{"compound": "TiTaOs2", "space_group": "Fm-3m", "method": "r²SCAN", "volumetric mass density [g/cc]": 16.54, "formation energy with respect to competing phases [meV/atom]": 33, "cohesive energy of the solid [eV/atom]": 7.79, "density of states at the Fermi energy [per eV per atom]": 0.72}
{"compound": "LiMn2CuAs2", "space_group": "P42/nmc", "method": "HSE", "theoretical VBM–CBM gap [eV]": 1.09}
{"compound": "TlCrS2", "space_group": "R3m", "method": "r²SCAN", "volume per atom [Å³/atom]": 20.7, "expt.": "volume = 19.80 Å³/atom (diffraction)"}
{"compound": "Rb4Cd5O7", "space_group": "C2/c", "method": "r²SCAN", "volume per atom [Å³/atom]": 19.0}
{"compound": "Li2Mg4Hf9N14", "space_group": "P-3m1", "method": "r²SCAN", "net magnetic moment μ [μ_B/atom]": 0.00}
{"compound": "UN", "space_group": "R-3m", "method": "DFT-LDA", "attenuation length at a wavelength of 30.4 nm from time-dependent DFT [nm]": 16.7, "attenuation length at a wavelength of 58.4 nm from time-dependent DFT [nm]": 9.3, "reflectivity at 30.4 nm (TDDFT) [%]": 2.84, "reflectivity at 58.4 nm (TDDFT) [%]": 6.3}
{"compound": "Zr2NbGe2", "space_group": "P4/mbm", "method": "r²SCAN", "net magnetic moment μ [μ_B/atom]": 0.00}
{"compound": "Yb2CdPb", "space_group": "P4/mmm", "method": "r²SCAN", "volume per atom [Å³/atom]": 27.3}